Computed values

## C10H12O8 in P-1, at 2 GPa
DFT (LDA) results
computed smallest direct gap: 2.901 eV

## C8H9N3O2Se2 in P-1
r²SCAN+D3(BJ) results
computed smallest direct gap: 2.591 eV

## Na3LiO4 in Amm2
DFT (LDA) results
computed smallest direct gap: 2.285 eV

## delafossite CuScO2 in No. 166
evGW@r²SCAN results
computed smallest direct gap: 4.231 eV
measured: optical gap = 3.88 eV (3-layer polytype, powder, UV-vis absorption spectra)

## CsMg4SbP2 in No. 123
mBEEF results
computed smallest direct gap: 1.710 eV

## PbSnO3 in No. 148, 10 GPa
GW (G₀W₀@r²SCAN) results
computed smallest direct gap: 4.198 eV
measured: PbSnO3 (Fd-3m) at ambient pressure: band gap = 2.8 eV (powder, UV-vis diffuse reflectance)

## Al2NP in No. 160, 2 GPa
LC-ωPBE results
remark: doubtful
computed smallest direct gap: 5.315 eV

## HgIn4As4S in No. 160, cell parameters taken from HgIn4As4Se
DFT-HSE06 results
computed smallest direct gap: 0.209 eV

## ordered Na0.5Li0.5ScS2 in No. 156, 4 GPa
evGW0@r²SCAN results
computed smallest direct gap: 4.313 eV

## Mg2AgGaSeS3 in No. 8
GW (G₀W₀@HSE06) results
computed smallest direct gap: 3.692 eV

## LuI3 in P63/m, +5.4% shear strain between [0001] and [11-20]
r²SCAN+D3(BJ) results
computed smallest direct gap: 2.740 eV
measured: unstrained LuI3 (R-3): band gap = 4.2 eV

## ZrP2O6H2 in P-3m1, -0.8% biaxial strain in the (0001) plane
HSE06+D3 results
computed smallest direct gap: 6.279 eV
energy relative to the unstrained cell: 1.189 meV/atom
mean in-plane stress, positive in tension: -1.669 GPa